DFT results

crystal	symmetry	case	experiment	method	remark	result
dolomite-type SrSnB2O6	R-3, No. 148	(10-14) slab	-	r²SCAN	-	ionisation energy 6.36 eV
orthorhombic CrGaSe3	Pnma, No. 62	-	-	r²SCAN	-	mass density 4.94 g cm⁻³; energy relative to competing phases -26 meV/atom; cohesive energy 3.58 eV atom⁻¹
Ba2SrMoO6	P21/c	(111) surface	-	r²SCAN	-	γ_surf 0.84 J m-2
orthorhombic CuCo2Ge2	Pmma, No. 51	-	-	r²SCAN	-	formation energy from the elements -0.06 eV atom⁻¹
monoclinic Cd2Ge2AsP3	C2, No. 5	-	-	HSE	-	calculated smallest direct band-gap energy Eg,dir 1.35 eV
monoclinic Au2TeS2	C2/m, No. 12	(10-1) slab	-	r2SCAN+rVV10	-	γ_surf 0.34 J m-2
monoclinic ZnCd5O6	C2/m, No. 12	-	ZnCd5O6 (alloy, Fm-3m): band gap = 1.09 eV (film, ARPES)	HSE	-	calculated smallest direct band-gap energy Eg,dir 1.07 eV; calculated band gap with SOC 1.02 eV
hexagonal Zn5Sr	P6/mmm, No. 191	-	-	r²SCAN	-	mass density 6.29 g cm⁻³; energy relative to competing phases 27 meV/atom; cohesive energy 1.75 eV atom⁻¹; N(EF) 0.33 per eV per atom
triclinic Hg5O2F5	P-1, No. 2	-	-	r2SCAN+rVV10	-	mass density 10.04 g cm⁻³; energy relative to competing phases 67 meV/atom; cohesive energy 2.32 eV atom⁻¹
cubic Ga3Dy	Pm-3m, No. 221	(111) slab	-	r²SCAN	-	electron work function 4.05 eV
tetragonal InZr3	P4/mmm, No. 123	-	-	r2SCAN+rVV10	-	formation energy from the elements -0.20 eV atom⁻¹
tetragonal Bi3Ba5F	I4/mcm, No. 140	-	-	r2SCAN+rVV10	-	atomic volume 39.2 A^3/atom
SrRhCd	P21/c	(11-1) surface	-	r²SCAN	-	γ_surf 0.79 J m-2
monoclinic Zn2Ge3O8	C2/m, No. 12	-	-	HSE06, with r2SCAN's spin-orbit correction	-	calculated bandgap of the photodiode absorber 4.16 eV
tetragonal PbCu2Er2	P4/mbm, No. 127	-	-	r²SCAN	-	modulus of rigidity 42 GPa; modulus of elasticity 107 GPa
monoclinic Sc3AsTe3	P21/m, No. 11	temperature: 300	-	Boltzmann equation in PET-MAD, on a structure that the potential relaxed and DFT didn't	without scattering by electrons	average lattice thermal conductivity at 300 K from the Boltzmann transport equation with a machine-learned potential 3.71 W/(m·K); phonon thermal conductivity in the direction of highest conductivity at 300 K from Boltzmann transport calculations with an ML potential 5.18 W/(m·K); lowest principal lattice thermal conductivity (LTC) at 300 K from a phonon BTE calculation with a machine learning potential (MLP) 2.59 W/(m·K); κL anisotropy (max/min) at 300 K from the phonon BTE with an ML potential 2.00; isotropic average of κl at 300 K in the absence of isotopic disorder (MLFF-based Boltzmann transport calculation) 3.78 W/(m·K); a-axis lattice thermal conductivity at 300 K (BTE, machine-learned potential) 2.68 W/(m·K)